Calculated properties

We ran MS-B86bl on PtNi5 in P-6m2 (+0.75% biaxial strain in the (0001) plane) (remark: doubtful: the cell isn't fully relaxed) and found that its volume is 11.7 Å³ per atom.
We ran PBEsol on MgCeSn in I4/mmm (+1% biaxial strain in the (100) plane) and found that its volume is 26.6 Å³ per atom.
When Sr3Ca3As4P2 in P-62m is calculated with TM, the volume is 27.4 Å³ per atom.
We ran SCAN+rVV10 on MnAl in Pm-3m and found that its volume is 13.7 Å³ per atom.
We ran AM05 on Cu3Au-type PtCu3 and found that its volume is 12.3 Å³ per atom.
When MoFe3Si2 in P4/mmm (+0.8% uniaxial strain along [001]) is calculated with HSE06, the volume is 10.8 Å³ per atom.
We ran MS0 on Ti4Al3 in P6/mmm and found that its volume is 16.3 Å³ per atom.
When Mn3GaN (Pm-3m) is measured, the volume is 11.85 Å³/atom (diffraction). When Mn3GaN in P4/mmm is calculated with SevenNet-0 (machine-learned potential) (remark: not the ground state), the volume is 10.8 Å³ per atom.
We ran r2SCAN on Sr2Au2AsPO8 in Amm2 and found that its volume is 14.8 Å³ per atom.
Experiment gives MoAl5 (P6322) a volume of 15.43 Å³/atom (diffraction). When MoAl5 in P6322 is calculated with SCAN+rVV10, the volume is 15.1 Å³ per atom.
We ran rVV10 on NbSn3S8 in P-3m1 and found that its volume is 23.2 Å³ per atom.
Experiment gives unstrained ZnO (P63mc) a volume of 11.90 Å³/atom (298 K, diffraction). We ran TPSS on rock-salt ZnO in Fm-3m (+1% uniaxial strain along [001]) and found that its volume is 9.9 Å³ per atom.